{"formula": "Ti₂NbN₃", "sg": "Immm, no. 71", "xc": "PET-MAD-S 1.6 (machine-learned potential)", "lowest q = 0 optical phonon frequency ν_opt (minus sign if imaginary) [cm⁻¹]": 75.36}
{"formula": "Sn₃TiSSe₇", "sg": "Cm, no. 8", "xc": "GW (G0W0 from r2SCAN)", "calculated electronic band gap [eV]": 0.55}
{"formula": "Nb7Mn", "sg": "I4/mmm", "xc": "r2SCAN", "density of states within about 0.2 eV of the Fermi energy [states/eV per atom]": 1.034}
{"formula": "Sc2S3", "sg": "Fddd", "case": "+0.8% uniaxial strain along [001]", "xc": "LC-ωPBE", "calculated min. direct gap [eV]": 6.767, "observed": "unstrained Sc2S3 (Fddd): band gap 2.53 eV (powder, diffuse reflection spectroscopy)"}
{"formula": "Mn₂FeIr₂CoAl₂", "sg": "P4̄m2, no. 115", "xc": "PBEsol", "average volume per atom [Å³ per atom]": 12.4}
{"formula": "FePt3", "sg": "P4/mmm", "xc": "OFR2", "net spin moment [μB/atom]": 0.00, "observed": "Fe0.25Pt0.75 (alloy, Fm-3m): saturation moment per atom 0.94 μB (4.2 K, magnetization)"}
{"formula": "3R-Ta₂CS₂", "case": "(0001) biaxial strain, ε = +2%", "xc": "r2SCAN+D3(BJ)", "density of states within about 0.2 eV of the Fermi energy [states/eV per atom]": 0.268, "strain energy per atom [meV per atom]": 13.39, "average in-plane stress (tensile positive) [GPa]": 6.704}
{"formula": "ZrTa₅B₆", "sg": "C2/m, no. 12", "case": "(001) biaxial strain, ε = +1%", "xc": "SG4", "average volume per atom [Å³ per atom]": 12.4}
{"formula": "HfFeBC", "sg": "P4/nmm, no. 129", "case": "(001) in-plane biaxial strain of +4.5%, no out-of-plane cell relaxation", "xc": "LDA", "remark": "not the ground state", "density of states within about 0.2 eV of the Fermi energy [states/eV per atom]": 0.425, "spin polarization ratio near the Fermi energy [%]": -55.01, "max. atomic spin moment ms [μB]": 1.319}
{"formula": "alpha-CV₂", "case": "under uniaxial strain of +2% in the [100] direction, other dimensions fixed", "xc": "PBEsol", "density of states within about 0.4 eV of the Fermi energy [states/eV per atom]": 0.689, "strain energy per atom [meV per atom]": 4.816, "uniaxial stress (tension positive) [GPa]": 7.956}
{"formula": "RuCoNiSi₆", "sg": "Imm2, no. 44", "case": "under 3 GPa pressure", "xc": "r2SCAN", "longest Si bond length in the first coordination shell [angstrom]": 2.894, "relative volume variation [%]": -1.488}
{"formula": "WAl₂", "sg": "P6₄22, no. 181", "case": "under 2 GPa pressure", "xc": "r2SCAN", "density of states within about 0.2 eV of the Fermi energy [states/eV per atom]": 0.691}
{"formula": "Ba₂ScS₄", "sg": "I4/mmm, no. 139", "xc": "PBEsol", "average volume per atom [Å³ per atom]": 26.5}
{"formula": "Rb3Cs3Cd6AsP5", "sg": "P31m", "case": "-2.25% uniaxial strain along [1-100]", "xc": "revPBE0", "calculated electronic band gap [eV]": 1.47}
{"formula": "Zn₂Cd₂S₂SeTe", "sg": "Aem2, no. 39", "xc": "PBEsol", "strong-absorption onset (α = 10 μm⁻¹) [eV]": 2.519, "reflectivity at 589 nm [%]": 25.41, "optical constant n at 589 nm": 3.010, "extinction coefficient κ (λ = 589 nm)": 0.250, "optical constant n at 193 nm": 1.873, "extinction coefficient κ (λ = 193 nm)": 1.911}
{"formula": "CdTiGa₂", "sg": "P4/mmm, no. 123", "xc": "WC", "enthalpy of formation [eV per atom]": -0.31}
{"formula": "Nb₂ZrTaW₄Si₄", "sg": "Amm2, no. 38", "xc": "HSE06", "calculated electronic band gap [eV]": 0.00}
{"formula": "ZnCuSn₂O₆", "sg": "R3, no. 146", "xc": "rMS-RPBEl", "density of states within about 0.2 eV of the Fermi energy [states/eV per atom]": 0.412, "spin polarization ratio near the Fermi energy [%]": -100, "max. atomic spin moment ms [μB]": 0.672}
{"formula": "PtPd₇", "sg": "Cmmm, no. 65", "case": "under uniaxial strain of +3% in the [001] direction, other dimensions fixed", "xc": "r2SCAN", "mean nearest-neighbor separation [angstrom]": 2.756, "min. Pd–1NN distance [angstrom]": 2.750, "longest Pd bond length in the first coordination shell [angstrom]": 2.818}
{"formula": "CdZn₄SeTe₄", "sg": "Cm, no. 8", "case": "strained +1.2% in shear between [0001] and [11̄00]", "xc": "PBEsol", "remark": "doubtful: it relaxed to a cell whose proportions differ from the given one's by over 8%", "me* [m_e]": 0.08}
{"formula": "Sc₄As₃", "sg": "R3̄m, no. 166", "case": "under 4 GPa pressure", "xc": "PBEsol", "average volume per atom [Å³ per atom]": 19.6}
{"formula": "ordered InP₀.₆As₀.₄", "sg": "C2, no. 5", "xc": "SG4", "enthalpy of formation [eV per atom]": -0.15}
{"formula": "NbCr₄Al₃", "sg": "P4/mmm, no. 123", "xc": "HSE06", "enthalpy of formation [eV per atom]": -0.01}
{"formula": "CaS₂O₇", "sg": "P1̄, no. 2", "xc": "SevenNet-l3i5 (machine-learned potential)", "enthalpy of formation [eV per atom]": -1.80}
{"formula": "Li2BaCd2Ge2", "sg": "R-3m", "case": "-2% uniaxial strain along [1-100]", "xc": "PBEsol", "density of states within about 0.2 eV of the Fermi energy [states/eV per atom]": 0.275, "strain energy per atom [meV per atom]": 2.369, "uniaxial stress (tension positive) [GPa]": -1.708}
{"formula": "CaSnO₃", "sg": "I4/mcm, no. 140", "xc": "GAM", "calculated electronic band gap [eV]": 2.06, "observed": "CaSnO3 (perovskite, Pnma): optical gap 4.44 eV"}
{"formula": "BaGe₃O₄", "sg": "P6̄2c, no. 190", "case": "using the BaSn₃O₄ cell parameters", "xc": "PBEsol", "calculated electronic band gap [eV]": 2.26}
{"formula": "Cu₂CoSiTe₄", "sg": "I4̄2m, no. 121", "xc": "WC", "remark": "not the ground state", "density of states within about 0.2 eV of the Fermi energy [states/eV per atom]": 0.548, "spin polarization ratio near the Fermi energy [%]": -51.31, "max. atomic spin moment ms [μB]": 1.801}
{"formula": "TaZnAl2", "sg": "I4/mmm", "xc": "r2SCAN", "lattice parameter a [angstrom]": 3.810, "unit-cell edge length c [angstrom]": 8.601, "D_calc [g/cm^3]": 7.987, "mean nearest-neighbor separation [angstrom]": 2.694, "min. NN distance for Zn [angstrom]": 2.694}
{"formula": "W4VB6", "sg": "Cmmm", "xc": "PET-MAD-S 1.6 (machine-learned potential)", "enthalpy of formation [eV per atom]": -0.49}
{"formula": "Mo₄Co₂CuNi", "sg": "Pmm2, no. 25", "xc": "r2SCAN", "average volume per atom [Å³ per atom]": 12.9}
{"formula": "Ba₂Si₃O₈", "sg": "P2₁, no. 4", "case": "(001) biaxial strain, ε = -1.5%", "xc": "HSE06", "me* [m_e]": 0.46}